DFT results

formula	space group	system	lab value	functional	result
ScMo2Al4	I4/mmm	(001) surface	-	r²SCAN	surface energy 2.1 J/m2
baddeleyite-type hafnium oxide	-	F interstitial	-	r2SCAN, against HSE06's band edges	donor level below the CBM 4.04 eV; acceptor transition level relative to the valence band maximum 1.64 eV; ionization energy of the deepest defect level, measured from the nearer band edge 1.64 eV
Co1 F6 Sn1	R-3	-	volume = 13.65 Å³/atom (diffraction)	r2SCAN+U	volume per atom 13 Å³/atom
As1 S1 Sc3	Pnma	-	-	GGA-PBEsol	volume per atom 18 Å³/atom